Simulation summary

r2SCAN+rVV10 gives C9H6INO (P21/c) a volume per atom of 11 Å³/atom.
r2SCAN+rVV10 predicts that KH2F4 (P-1, triclinic) has a volume per atom of 12 Å³/atom.
r2SCAN+rVV10 predicts that CsCuCm2S4 (Cmcm) has a volume per atom of 25 Å³/atom.
r2SCAN+rVV10 predicts that B17H17S2 (P-1, triclinic) has a volume per atom of 9 Å³/atom. As measured, it has a volume of 9.84 Å³/atom (150 K, diffraction).